{"formula": "CaGe (calcium germanide)", "sg": "Cmcm", "case": "+3% biaxial strain in the (001) plane, other dimensions held", "xc": "HSE06 hybrid DFT", "theoretical bandgap energy [eV]": 0.00}
{"formula": "NaCl-type barium oxide", "case": "+0.5% biaxial strain in the (001) plane", "measured": "unstrained BaO (rocksalt, Fm-3m): band gap = 4.0 eV", "xc": "DD-r²SCANH", "theoretical bandgap energy [eV]": 4.14}
{"formula": "CsLiGeF6", "sg": "P312", "xc": "HISS", "theoretical bandgap energy [eV]": 9.65}
{"formula": "RbVN2 (rubidium vanadium nitride)", "sg": "Fd-3m", "xc": "r2SCAN meta-GGA", "theoretical bandgap energy [eV]": 0.78}
{"formula": "gamma-tungsten trioxide", "measured": "band gap = 2.7 eV", "xc": "optB86b-vdW", "remark": "doubtful: the cell's symmetry or starting geometry may have kept it from a lower structure", "theoretical bandgap energy [eV]": 1.67}
{"formula": "LiMgSeI", "sg": "R3m", "xc": "SCAN0", "theoretical bandgap energy [eV]": 5.08}
{"formula": "NiPtSb2 (nickel platinum antimonide)", "sg": "P-3m1", "xc": "DFT-LDA", "theoretical bandgap energy [eV]": 0.00}
{"formula": "GeS2 (germanium disulfide)", "sg": "Fdd2", "case": "+1.5% shear strain between [001] and [010]", "measured": "unstrained GeS2 (amorphous): optical gap = 3.07 eV", "xc": "r2SCAN meta-GGA", "theoretical bandgap energy [eV]": 2.82}
{"formula": "Au2HgSnTe4", "sg": "I-42m", "xc": "TPSS", "theoretical bandgap energy [eV]": 0.00}
{"formula": "Ba4As", "sg": "Pm-3m", "xc": "HISS+SOC", "theoretical bandgap energy [eV]": 0.00}
{"formula": "BeTe (beryllium telluride)", "sg": "P42/mnm", "case": "at 4 GPa", "measured": "BeTe (zinc blende, F-43m) at ambient pressure: band gap = 2.8 eV (300 K, indirect, optical reflection)", "xc": "RS-DDH", "theoretical bandgap energy [eV]": 2.55}
{"formula": "HgCd4STe4", "sg": "R3m", "case": "-0.8% biaxial strain in the (0001) plane", "xc": "HSE06 hybrid DFT", "theoretical bandgap energy [eV]": 0.69}
{"formula": "Mg4IrCu3 intermetallic", "sg": "P4/mmm", "xc": "r²SCAN+SOC", "theoretical bandgap energy [eV]": 0.00}
{"formula": "CoNiAl4", "sg": "P4/mmm", "xc": "HSE06 hybrid DFT", "theoretical bandgap energy [eV]": 0.00}
{"formula": "N", "sg": "P42/mnm", "case": "at 3 GPa", "measured": "N2 (Pa-3): optical gap = 8.5 eV (film, 6 K, VUV absorption)", "xc": "HSE06+D3", "theoretical bandgap energy [eV]": 8.15}
{"formula": "SnZr3STe7", "sg": "P3m1", "case": "-1.2% biaxial strain in the (0001) plane", "xc": "DFT-LDA", "theoretical bandgap energy [eV]": 0.00}
{"formula": "Na2PbCdCl6 (sodium lead cadmium chloride)", "sg": "R3", "case": "+1.5% uniaxial strain along [1-100]", "xc": "GW (G0W0@HSE06)", "theoretical bandgap energy [eV]": 5.88}
{"formula": "kesterite Ag2ZnSiS4", "case": "on the lattice of Ag2ZnGeS4", "measured": "unstrained Ag2ZnSiS4 (Pc): optical gap = 3.28 eV (at an unstated temperature, by diffuse reflectance spectroscopy)", "xc": "HISS", "theoretical bandgap energy [eV]": 3.31}
{"formula": "Te2Se", "sg": "P63mc", "case": "at 3 GPa", "xc": "HSE06+D3(BJ)", "theoretical bandgap energy [eV]": 0.42}
{"formula": "Al3B2As5", "sg": "R3m", "xc": "r²SCANh", "theoretical bandgap energy [eV]": 1.28}
{"formula": "AgAlCOCl4", "sg": "P-1", "xc": "rVV10", "theoretical bandgap energy [eV]": 3.83}
{"formula": "PdAuSn intermetallic", "sg": "I4mm", "case": "on the lattice of AgAuSn", "xc": "HSE06 hybrid DFT", "theoretical bandgap energy [eV]": 0.00}
{"formula": "zinc-blende beryllium selenide", "sg": "F-43m", "case": "+4.5% shear strain between [001] and [110]", "measured": "unstrained BeSe (F-43m): band gap = 4.2 eV", "xc": "DD-RSH-CAM", "theoretical bandgap energy [eV]": 3.73}
{"formula": "NaInO2 (sodium indate)", "sg": "R3m", "measured": "NaInO2 (rhombohedral delafossite, R-3m): band gap = 3.9 eV (powder, diffuse reflectance spectroscopy)", "xc": "optB86b-vdW", "theoretical bandgap energy [eV]": 1.89}